Simulation summary

OFR2 gives CaGe2S3 (P-3m1) a formation energy of -0.9 eV atom⁻¹.
PBEsol+SOC gives FePb2TaO6 (I4/m) (remark: not the ground state) a max. atomic spin moment ms of 3.984 Bohr magnetons and a maximum absolute m_orb over all atomic sites of 0.021 Bohr magnetons. Experimentally, FePb2TaO6 (alloy, R3m) has an ordered moment of 3.08 μB (for Fe, 10 K, neutron powder diffraction).
DFT (r2SCAN) gives MoWRu2Ni4Si10 (C2) a mean density of states in a window of roughly ±0.4 eV centred on EF of 0.343 states/eV per atom.
hybrid DFT (HSE06) predicts that FePd2Zn (I4/mmm) (up-up-down-down magnetic structure) has a calculated energy band gap of 0.0 eV.